Simulation summary

PET-OMat-S+D3(BJ) (machine-learned potential) gives Br1 Cl2 I1 (space group Cm) (remark: doubtful: this method may have relaxed the cell to another structure than the given one) a highest Γ-point phonon frequency of the simulation cell of 290.2 cm-1. PBEsol predicts that Ba1 Ca2 I6 (space group P3̄1m) has a highest Γ-point phonon frequency of the simulation cell of 189.0 cm-1. HSE06 predicts that NaMnSb (space group P4/nmm) (-1% uniaxial strain along [100]) has a highest Γ-point phonon frequency of the simulation cell of 204.7 cm-1, a largest local spin magnetic moment μ_spin of 4.590 Bohr magnetons, an energy difference ΔE with respect to the unstrained lattice of 0.388 meV/atom and an applied uniaxial stress (σ > 0 for tension) of -0.512 GPa. In experiments on unstrained NaMnSb (P4/nmm), the ordered moment is 4.08 μB (for Mn, at 24 K, by neutron diffraction). PET-OMat-S (machine-learned potential) predicts that CrV2ScN (space group P4/mmm) has a highest Γ-point phonon frequency of the simulation cell of 699.1 cm-1. PBEsol predicts that Ag2CoSnS4 (space group I-42m) (+1.6% biaxial strain in the (100) plane, other dimensions held) has a highest Γ-point phonon frequency of the simulation cell of 318.9 cm-1, a largest local spin magnetic moment μ_spin of 1.968 Bohr magnetons, an energy difference ΔE with respect to the unstrained lattice of 4.883 meV/atom and a direction-averaged in-plane stress σip (positive for tension) of 2.197 GPa. SevenNet-l3i5+D3(BJ) (machine-learned potential) predicts that RhAsSe (space group P213) has a highest Γ-point phonon frequency of the simulation cell of 249.3 cm-1. PET-OMat-S (machine-learned potential) predicts that Fe3 Mo1 Si2 (space group P4/mmm) has a highest Γ-point phonon frequency of the simulation cell of 432.4 cm-1. PBEsol predicts that O8 Pb5 Si1 Sn1 (space group Imm2) has a highest Γ-point phonon frequency of the simulation cell of 819.0 cm-1. HSE06 predicts that Ag1 Cs1 Mg1 Se2 (space group Cmme) has a highest Γ-point phonon frequency of the simulation cell of 335.1 cm-1. HSE06 predicts that Ag1 As1 Cu2 S4 (space group Pmn2₁) has a highest Γ-point phonon frequency of the simulation cell of 401.1 cm-1. r²SCAN predicts that Ti3GeO8 (space group C222) has a highest Γ-point phonon frequency of the simulation cell of 826.9 cm-1 and a mixing energy relative to TiO₂ and GeO₂ in the I41/amd structure of 8.628 meV/atom. HSE06 predicts that Fe2 N1 Sc1 V1 (space group P4/mmm) (remark: doubtful) has a highest Γ-point phonon frequency of the simulation cell of 577.9 cm-1. HSE06 gives Cl1 S2 Tl1 Zr1 (space group P2₁/m) a highest Γ-point phonon frequency of the simulation cell of 329.1 cm-1. rVV10 gives trilead tetraoxide (space group P2₁/c) a highest Γ-point phonon frequency of the simulation cell of 554.3 cm-1. PET-OMAD-S (machine-learned potential) gives Ca1 O2 Se2 W1 (space group I4₁) a highest Γ-point phonon frequency of the simulation cell of 842.3 cm-1. HSE06 predicts that Cu2 Li1 S1 Se3 V1 (space group Cm) has a highest Γ-point phonon frequency of the simulation cell of 466.4 cm-1 and a mixing energy relative to LiCu₂VSe₄ and LiCu₂VS₄ in the P4̄2m structure of -1.493 meV/atom. r²SCAN gives H2 La2 S1 Se1 (space group P3̄m1) a highest Γ-point phonon frequency of the simulation cell of 1081 cm-1. LDA gives Mg2TeSe (space group P4/mmm) a highest Γ-point phonon frequency of the simulation cell of 257.7 cm-1. r²SCAN predicts that Ag1 Br1 Cl3 Na3 (space group Pm3̄m) has a highest Γ-point phonon frequency of the simulation cell of 210.1 cm-1 and a mixing energy relative to Na₄Cl₃Br and Ag₄Cl₃Br in the Pm3̄m structure of 9.842 meV/atom. HSE06 gives ordered Mo₀.₅W₀.₅O₃ (space group Pma2) a highest Γ-point phonon frequency of the simulation cell of 1068 cm-1. r2SCAN+D3(BJ) gives Au1 Br1 Se1 (space group P1̄) a highest Γ-point phonon frequency of the simulation cell of 256.6 cm-1. PBEsol gives Ag2 Cl2 Cs1 I1 (space group P2₁/m) a highest Γ-point phonon frequency of the simulation cell of 219.0 cm-1. HSE06 predicts that cubic plumbous fluoride has a highest Γ-point phonon frequency of the simulation cell of 328.6 cm-1. r²SCAN predicts that Pd2 Rb4 S1 Se3 (space group Cm) has a highest Γ-point phonon frequency of the simulation cell of 282.2 cm-1 and a mixing energy relative to Rb₂PdS₂ and Rb₂PdSe₂ in the Immm structure of 3.881 meV/atom. PET-OMat-S (machine-learned potential) gives Al2 Co3 Zr1 (space group P4/mmm) a highest Γ-point phonon frequency of the simulation cell of 357.8 cm-1. r²SCAN predicts that Ba4 Co1 Cu1 O6 (space group C2/m) has a highest Γ-point phonon frequency of the simulation cell of 612.0 cm-1 and a largest local spin magnetic moment μ_spin of 1.685 Bohr magnetons. SevenNet-0 (machine-learned potential) predicts that MoRu3 (space group Pm-3m) has a highest Γ-point phonon frequency of the simulation cell of 225.6 cm-1. r²SCAN predicts that NaCl-type aluminum monophosphide has a highest Γ-point phonon frequency of the simulation cell of 308.2 cm-1. MACE-MPA-0 (machine-learned potential) predicts that CaTiSnO5 (space group C2/c) (remark: doubtful: it relaxed to a cell whose proportions differ from the given one's by over 8%) has a highest Γ-point phonon frequency of the simulation cell of 744.2 cm-1. r²SCAN predicts that AuF3 (space group R-3m) has a highest Γ-point phonon frequency of the simulation cell of 535.2 cm-1. r²SCAN gives Cl2 Pb2 Si1 Sr1 (space group C2/m) a highest Γ-point phonon frequency of the simulation cell of 320.5 cm-1. HSE06 gives Al4 O8 Ti1 (space group C2/m) a highest Γ-point phonon frequency of the simulation cell of 904.7 cm-1.